Simulation summary

## TiSi2O6 (No. 21), biaxial ε_∥ = -0.75%, (001) plane
rigid-ion Morse (force field) results
V/N: 15.4 A^3/atom

## MoVO3F2 (No. 63)
PBE+U results
V/N: 13.5 A^3/atom

## VAsH (P3m1)
PBE+D3(BJ) results
V/N: 12.6 A^3/atom

## ZrS2 (zirconium disulphide) (No. 14), biaxial ε_∥ = -1.6%, (010) plane
PET-OMAD-S (machine-learned potential) results
V/N: 19.4 A^3/atom

## MgZn2Te3 (No. 156), biaxial ε_∥ = +1.6%, (11-20) plane
DFT (PBEsol) results
V/N: 30.3 A^3/atom

## MgH2 (Pnma)
WC results
V/N: 8.2 A^3/atom
observed: MgH2 (P42/mnm): volume 10.27 Å³/atom (diffraction)

## Zn2STe (No. 160), +1.5% strain applied along the [0001] axis
r2SCAN meta-GGA results
V/N: 23.9 A^3/atom

## LiPd2Sn (No. 225)
r2SCAN meta-GGA results
V/N: 15.6 A^3/atom
observed: volume 15.36 Å³/atom (diffraction)

## RuGe (Pm-3m)
DFT-LDA results
V/N: 13.3 A^3/atom

## Mn3NiCu2Al6 (No. 10)
DFT (PBE) results
V/N: 13.0 A^3/atom

## Ba3SnTi2O9 (No. 65)
r2SCAN meta-GGA results
V/N: 13.2 A^3/atom

## Zn2PH (No. 187), 6 GPa
r2SCAN meta-GGA results
V/N: 14.9 A^3/atom

## rutile tin(IV) oxide
DFT (PBE) results
V/N: 12.9 A^3/atom
observed: volume 11.92 Å³/atom (diffraction)

## TiSn3S4Se4 (No. 12), biaxial ε_∥ = +1%, (010) plane
SevenNet-l3i5 (machine-learned potential) results
V/N: 25.7 A^3/atom

## Sn2SSe2Te (No. 156), 6 GPa
DFT-LDA results
V/N: 22.5 A^3/atom

## Cu7AuIn4 (P-6m2), at 8 GPa
DFT (PBEsol) results
V/N: 14.5 A^3/atom

## Sn3Ge5 (No. 156)
DFT (PBEsol) results
V/N: 27.1 A^3/atom

## MgNiFe4O8 (R3m)
rigid-ion Morse (force field) results
remark: not the ground state
V/N: 10.1 A^3/atom

## InBAlN3 (P21)
MACE-MPA-0 (machine-learned potential) results
V/N: 10.1 A^3/atom

## PbSi5Ge6 (No. 156), -1.5% strain applied along the [0001] axis
DFT (PBE) results
V/N: 23.2 A^3/atom

## NaSnP (P63mc)
PET-OMAD-S (machine-learned potential) results
V/N: 25.0 A^3/atom

## In2GaSb3 (No. 44)
r2SCAN meta-GGA results
V/N: 33.0 A^3/atom

## In3GaS4 (No. 121)
r2SCAN meta-GGA results
V/N: 24.5 A^3/atom

## GaP (gallium monophosphide)
RPBE+D3 results
V/N: 21.1 A^3/atom
observed: volume 20.24 Å³/atom (diffraction)

## ZrTi3O8 (No. 8), +3% strain applied along the [100] axis
rigid-ion Morse (force field) results
V/N: 12.4 A^3/atom

## Al2O3 (aluminum(III) oxide) (No. 148)
DFT (PBE) results
V/N: 9.2 A^3/atom
observed: Al2O3 (R-3c): volume 8.48 Å³/atom (diffraction)

## InAl5P6 (No. 156)
PET-OMAD-S+D3(BJ) (machine-learned potential) results
V/N: 20.7 A^3/atom

## MnFe4Co3 (No. 6)
DFT (PBEsol) results
V/N: 11.1 A^3/atom

## 2H-silver gallate
SevenNet-0 (machine-learned potential) results
V/N: 12.6 A^3/atom
observed: AgGaO2 (Pna21): volume 13.59 Å³/atom (293 K, diffraction)

## GaInO3 (No. 148)
DFT (PBEsol) results
V/N: 11.1 A^3/atom
observed: GaInO3 (P63/mmc): volume 11.42 Å³/atom (diffraction)

## Cs2HfCl3I3 (R3m)
SevenNet-l3i5+D3(BJ) (machine-learned potential) results
V/N: 38.9 A^3/atom

## Y3AlSi6N8O6 (No. 8)
MACE-MPA-0 (machine-learned potential) results
V/N: 11.7 A^3/atom